Calculated properties

orthorhombic Mn2SiB2 [Cmmm] by PBEsol -> net magnetic moment μ 0.00 μB/atom
LuNiO3 [R3] by r²SCAN+U -> net magnetic moment μ 0.20 μB/atom
perovskite RhEuO3 by r²SCAN -> net magnetic moment μ 1.20 μB/atom
orthorhombic Pd4HgTe3 [Imm2] by r²SCAN -> net magnetic moment μ 0.00 μB/atom
hexagonal Pb6Tl2Rh9Na2 [P6/mmm] by r²SCAN -> net magnetic moment μ 0.00 μB/atom
hexagonal sodium ferrite [P63/mmc] by r²SCAN+U -> net magnetic moment μ 0.00 μB/atom; vs observed: NaFeO2 (R-3m): saturation moment per atom = 1.25 μB (in a saturating field, pulsed-field magnetization to 25 T)
Li6MgF8 [Fm-3m] by r²SCAN -> net magnetic moment μ 0.00 μB/atom
huntite-type yttrium ferroborate [R32] by r²SCAN -> net magnetic moment μ 0.00 μB/atom
tetragonal Cr2CsOS2 [P4/mmm] by r²SCAN -> net magnetic moment μ 0.00 μB/atom
cubic OsNbLiSi [F-43m] by PBE -> net magnetic moment μ 0.00 μB/atom
rhombohedral RhNiO3 [R-3] by r²SCAN+U -> net magnetic moment μ 0.20 μB/atom
perovskite potassium trifluoronickelate by HSE06 -> net magnetic moment μ 0.00 μB/atom